Crystal, Space group, Case, Functional, Remark, Calculated smallest direct gap [eV], measured
anti-K2NiF4-type Ba4As2O, -, ε_biax = +2.4% in the (100) plane, HSE06@PBE, -, 1.251, -
GeCO4, Cc, -, PBE0@PBE, -, 7.334, -
CsCu2Cl3, Cmcm, -, DFT-PBEsol, -, 1.938, "CsCu2Cl3 (Cmcm): optical gap 4.33 eV (film, 90 K, optical absorption)"
SnSi3, P-3m1, -, SCAN, doubtful: the gap is so narrow that the bands may be crossed or inverted, 0.305, -
ordered AlSe0.75S0.25, P3m1, -, PBE+D3(BJ), -, 2.239, -
matlockite-type BaFI, P4/nmm, "+1.6% strain along [100], no Poisson relaxation", HSE06@PBE, -, 4.852, -
Al4PSbAs2, I-4, +2.4% biaxial strain in the (001) plane, GW (G₀W₀@PBE), -, 1.536, -
GaIn4P4As, R3m, -, WC, doubtful: the gap is so narrow that the bands may be crossed or inverted, 0.083, -
brookite TiO2, Pbca, "[010], [001] shear strain component = +3.6%", DFT-HSE06, -, 3.845, "unstrained TiO2 (brookite, Pbca): band gap 3.0 eV"
ordered Sn0.5Ge0.5O2, Cmmm, "+1% biaxial strain in (001), no Poisson relaxation", GW (G₀W₀@PBE), -, 2.352, -
LaBiFe2O6, R3, -, DFT (LDA), -, 0.908, "LaBiFe2O6 (orthorhombic perovskite, Pnma): band gap 2.17 eV (ceramic, UV-Vis-NIR diffuse reflectance)"
ordered Al0.5Ga0.5N, R-3m, in the ScGaN2 lattice, DFT-PBE, -, 1.275, -
wurtzite GaN, -, "-1.5% strain along [0001], no Poisson relaxation", AM05, -, 2.090, "unstrained GaN (2H, P63mc): band gap 3.4 eV"
gamma-TeO2, P212121, ε_biax = +1% in the (100) plane, DFT-PBE, -, 3.118, "unstrained TeO2 (alpha-TeO2 (paratellurite), P41212): smallest direct gap 3.79 eV (powder, diffuse reflectance spectroscopy)"
HfSi2N4, Imma, on the lattice of GeSi2N4, PBE0, -, 2.477, -
ordered W0.25Mo0.75Se2, P-6m2, -, PBE0@PBE, -, 2.617, -
Na3ScF2Cl4, I4/mmm, -, HSE03, -, 5.528, -
tetragonal PbTiO3, -, ε_biax = -0.75% in the (100) plane, GW (G₀W₀@PBE), -, 3.894, -
CaCl2, Fm-3m, -, DFT-PBEsol, -, 4.703, "CaCl2 (Pnnm): band gap 10.5 eV (single crystal, XPS and quantum yield)"
beta-Si3N4, -, -, GFN1-xTB (tight binding), -, 5.210, "Si3N4 (Fd-3m): band gap 4.85 eV (powder, soft X-ray emission and absorption)"
SiO2, C2/c, ε_biax = +1.6% in the (010) plane, DFT-PBEsol, -, 5.348, "unstrained SiO2 (P42/mnm): optical gap 8.75 eV (single crystal, 290 K, optical absorption threshold)"
tetragonal Ruddlesden-Popper Sr3Hf2O7, -, -, DFT-HSE06, -, 5.475, -
W2MoO9, Cmmm, -, DFT (LDA), -, 0.461, -
SnGeSi2O8, Imm2, "ε_[010] = +1.5%, uniaxial", AM05, -, 2.509, -
AgInI2, I4/mcm, -, mBJ, -, 1.207, -
ordered Hf0.25Zr0.75O2, Pmm2, ε_biax = +3% in the (010) plane, HSE06@PBE, -, 6.153, -
AgAl5S8, F-43m, -, PBE0, -, 3.068, -
Cd3S2Se, P-3m1, ε_biax = +1.5% in the (10-10) plane, DFT-r2SCAN, doubtful: the gap is so narrow that the bands may be crossed or inverted, 0.865, -
GeSi2O6, C222, ε_biax = -1.5% in the (001) plane, DFT (LDA), -, 5.254, -
BN, P63/mmc, ε_biax = +1% in the (0001) plane, rVV10, -, 3.534, "BN (hexagonal layered, P63/mmc): smallest direct gap 6.36 eV (film, 300 K, photocurrent excitation spectroscopy)"
alpha-VSO5, -, ferromagnetic (100) sheets with alternating magnetization, r²SCAN+rVV10, -, 1.684, -
wurtzite InP, P63mc, -2% biaxial strain in the (0001) plane, GW (G₀W₀@PBE), -, 1.398, "InP (P63mc): band gap 1.42 eV (nanostructure, 300 K, photoluminescence)"